## PdIn5 (space group P4/mmm), -0.75% uniaxial strain along [110]
r2SCAN+rVV10 results
calculated energy band gap: 0.00 eV

## SrB2S4 (space group R-3), under biaxial strain of +1% in the (0001) plane
MACE-MPA-0 (machine-learned potential) results
cell volume per atom: 23.7 Å3/atom
observed: unstrained SrB2S4 (R-3): volume = 21.93 Å³/atom (diffraction)

## Li2HgSiS3Se (space group Cm)
DFT-PBEsol results
electron effective mass m*: 0.22 m0

## CdHgZn2Te4 (space group Pm), under biaxial strain of -1.2% in the (001) plane
GLLB-SC results
electron effective mass m*: 0.07 m0